Calculated properties

ZrTi2PdSi4 (Pm, No. 6), +2.4% biaxial strain in the (010) plane
functional: AM05
DOS within ~0.2 eV of E_F: 0.485 states/eV per atom

SrGeH6 (Fm-3m, No. 225)
functional: HSE06
density: 2.113 g/cc
nearest-neighbor distance averaged over all atoms: 1.752 Å
a: 8.055 Å
mean first-shell distance ⟨R⟩ for the H site: 1.664 Å

TaIr2 (Cmmm, No. 65)
functional: r2SCAN
cell volume per atom: 15 Å3/atom

Ti4PtAl5 (P4/mmm, No. 123)
functional: HSE06
DOS within ~0.2 eV of E_F: 0.402 states/eV per atom

ScBiS3 (P-1, No. 2), P-1 order with 58% unlike pairs
functional: PET-OMat-S (machine-learned potential)
energy difference ΔE with respect to the P21/m ordered configuration: 14.49 meV/atom

CrPt4Zn (P4/mmm)
functional: PBEsol+DMFT
remark: not the ground state
maximum PM-phase persistent d-shell moment: 1.427 Bohr magnetons
max. instantaneous d moment: 2.484 Bohr magnetons
quasiparticle mass renormalization: 2.005

LiVPO5 (Aem2)
functional: PBEsol
heat of formation: -2.4 eV per atom

Ga4Al4Sb5As3 (P3m1, No. 156)
functional: vdW-DF3-opt1
theoretical band gap: 0.0 eV

AsSe (P6_3/mmc, No. 194), at 4.5 GPa
functional: MVS
remark: doubtful
DOS within ~0.2 eV of E_F: 0.433 states/eV per atom

Ag2CuPO4 (P1, No. 1), +0.8% uniaxial strain along [001]
functional: HSE06
cell volume per atom: 13 Å3/atom

HfTa2Mn3 (I4/mmm, No. 139), I4/mmm order with 67% unlike pairs
functional: MS-PBEl
DOS within ~0.4 eV of E_F: 0.638 states/eV per atom
maximum atom-resolved spin moment: 0.000 Bohr magnetons

La3Cu2Ge4 (C2/m, No. 12), +2.4% uniaxial strain along [100], other dimensions held
functional: MACE-MPA-0 (machine-learned potential)
strain energy E_s: 4.518 meV/atom
longitudinal stress in uniaxial tension (+) or compression (−): 2.577 GPa

Sc2MnCdC (P4/mmm)
functional: PBEsol
remark: not the ground state; doubtful
heat of formation: -0.4 eV per atom

InGaZnO4 (R3m, No. 160), +1% biaxial strain in the (10-10) plane
functional: TASK
theoretical min. direct gap: 2.619 eV
expt.: unstrained InGaZnO4 (R-3m): band gap 3.27 eV (powder, optical gap)

La2Mn2O5 (Pbam, No. 55)
functional: HSE06
maximum atom-resolved spin moment: 3.988 Bohr magnetons

Eu2O2Te (P-3m1)
functional: MACE-MPA-0 (machine-learned potential)
lowest zone-center optical phonon frequency (negative if imaginary): 60.28 1/cm

W8Pt (I4/mmm, No. 139)
functional: BLYP
DOS within ~0.2 eV of E_F: 0.825 states/eV per atom

ordered PbSe0.75Te0.25 (Pmmm, No. 47)
functional: MACE-MPA-0 (machine-learned potential)
cell volume per atom: 32 Å3/atom

Pb3F4Br2 (P-3m1, No. 164)
functional: PBEsol
Voigt–Reuss–Hill shear modulus: 8.58 GPa
VRH Young's modulus: 22.16 GPa
elastic stiffness coefficient c11: 47.98 GPa
elastic stiffness coefficient c12: 18.30 GPa
elastic stiffness coefficient c13: 9.38 GPa

BaTaO3 (Pm-3m, No. 221)
functional: PBEsol+U
cell volume per atom: 13 Å3/atom

Hg2Zn6S7Se (P3m1, No. 156)
functional: r2SCAN
heat of formation: -0.7 eV per atom

LiBiO2 (P4/nmm, No. 129)
functional: TPSS
remark: doubtful: it includes the strain energy of another functional's geometry
heat of formation: -1.5 eV per atom

C16H4Br4N4 (P-1, No. 2)
functional: HSE06+D3
cell volume per atom: 14 Å3/atom

GeSb6S10 (R-3m, No. 166), -3% biaxial strain in the (0001) plane
functional: r²SCAN+rVV10
a: 3.761 Å
lattice constant c: 95.61 Å
density: 4.781 g/cc
nearest-neighbor distance averaged over all atoms: 2.664 Å
shortest bond length from Ge to its first coordination sphere: 2.668 Å
longest Ge bond length in the first coordination shell: 2.668 Å

Fe2PtCoNi4 (P4/mmm, No. 123)
functional: LDA
cell volume per atom: 11 Å3/atom

Li2HgSiSSe3 (Cm, No. 8)
functional: r²SCAN-L
theoretical min. direct gap: 1.725 eV

Sc3Ga (Immm, No. 71)
functional: SevenNet-0 (machine-learned potential)
Debye temperature Θ_D from the average sound velocity: 246.2 K

NbVPd6 (P-6m2, No. 187)
functional: HSE06
net spin moment: 0.3 μB per atom

CoRu8 (I4/mmm, No. 139)
functional: PBEsol
elastic stiffness coefficient c33: 517.6 GPa
elastic stiffness coefficient c44: 258.3 GPa
VRH Poisson's ratio: 0.250
polycrystalline P-wave velocity: 6.997 km s⁻¹
transverse wave speed c_T in a polycrystalline solid: 4.038 km s⁻¹
Debye temperature Θ_D from the average sound velocity: 567.3 K

CdAl4P4S (R3m, No. 160)
functional: PBE0-1/3
theoretical band gap: 3.7 eV

HfCoCu4 (F-43m, No. 216)
functional: MACE-MPA-0 (machine-learned potential)
polycrystalline P-wave velocity: 4.795 km s⁻¹
transverse wave speed c_T in a polycrystalline solid: 2.454 km s⁻¹
Debye temperature Θ_D from the average sound velocity: 346.9 K

HfO2 (Pmn21), +2.25% shear strain between [100] and [010]
functional: r2SCAN
theoretical band gap: 4.3 eV
expt.: unstrained HfO2 (monoclinic, P21/c): band gap 5.8 eV